With BLYP, we obtain for Ga3Ti2Hf3 in P6_3/mcm, #193 a magnetic moment of 0.08 μB per atom.
Calculations on W2NiCsO8 in P-3m1, #164 with r2SCAN meta-GGA yield a magnetic moment of 0.25 μB per atom.
With PBE+U, we obtain for Mo2FeKO8 in P-3m1, #164 a magnetic moment of 0.42 μB per atom.
With r2SCAN meta-GGA, we obtain for a sheet of CuTeMoO6 a magnetic moment of 0.11 μB per atom.
Calculations on In14Co7Zr9 in Fm-3m, #225 with GGA-PBE yield a magnetic moment of 0.06 μB per atom.
With GGA-PBEsol, we obtain for CoTiCu2 in Pmmm a magnetic moment of 0.07 μB per atom.
Calculations on NbCrO4 in Cmmm, #65 with PW91 yield a magnetic moment of 0.50 μB per atom.
With HSE06 hybrid DFT, we obtain for CaRuO2Se in P4/mmm (at 15 GPa) (remark: doubtful) a magnetic moment of 0.24 μB per atom.
With DFT-LDA, we obtain for TiReSe4 in P-6m2 a magnetic moment of 0.00 μB per atom.
With GGA-PBE, we obtain for NbVC2 in P-6m2, #187 (-3% equibiaxial strain in (0001)) a magnetic moment of 0.14 μB per atom.
Calculations on InMn3Ti3Sb in Amm2, #38 (under biaxial strain of +2.4% in the (001) plane, other dimensions fixed) with AM05 (remark: doubtful) yield a magnetic moment of 0.61 μB per atom.
Measurements on CoLiPO4 (olivine, orthorhombic, Pnma) find a saturation moment per atom of 0.5143 μB (along b, pulsed-field magnetization). Calculations on CoLiPO4 in I-4, #82 with LDA+U yield a magnetic moment of 0.43 μB per atom.
With DFT-LDA, we obtain for CuVBr2F in P2/m, #10 a magnetic moment of 0.60 μB per atom.
Measurements on MnSe2 (P-3m1) find a saturation moment per atom of 1.3 μB (monolayer, film, approximate, MBE-grown on GaSe-seeded GaAs). With revPBE, we obtain for MnSe2 in Pa-3, #205 a magnetic moment of 0.35 μB per atom.
Calculations on CoCu2Se3 in P-6m2, #187 with PBE+rVV10L yield a magnetic moment of 0.32 μB per atom.
With PBE+U, we obtain for VBi2Pb7O12 in C2, #5 a magnetic moment of 0.04 μB per atom.
In the lab, AlNi3 (Pm-3m) shows a saturation moment per atom of 0.0563 μB (magnetization measurement). With DFT-LDA, we obtain for γ′-AlNi3 a magnetic moment of 0.14 μB per atom.
Calculations on Al3Ga2Eu3 in P6_3/mmc, #194 with PBE+U yield a magnetic moment of 0.00 μB per atom.
Calculations on Pt3Co3Fe2 in P-4m2, #115 (+1.2% uniaxial deformation along [001]) with GGA-PBE yield a magnetic moment of 1.50 μB per atom.
In the lab, MnNi3 (Pm-3m) shows a saturation moment per atom of 1.1 μB (Cu3Au(L1_2) type, ordered, extrapolated to 0 K, highest reported value). With revTPSS, we obtain for Cu3Au-type MnNi3 a magnetic moment of 1.23 μB per atom.
Calculations on FeMn in Pm-3m, #221 (+3% uniaxial deformation along [111]) with WC yield a magnetic moment of 1.52 μB per atom.
With GGA-PBEsol, we obtain for SnRuSr2O6 in I4/m, #87 (+1% uniaxial deformation along [001]) a magnetic moment of 0.20 μB per atom.
With PBEsol+U, we obtain for MnMgF4 in P4/mmm, #123 a magnetic moment of 0.83 μB per atom.
Calculations on 2H-MnBaO3 in P6_3/mmc, #194 (ferromagnetic (0001) planes stacked antiferromagnetically) with LAK yield a magnetic moment of 0.00 μB per atom.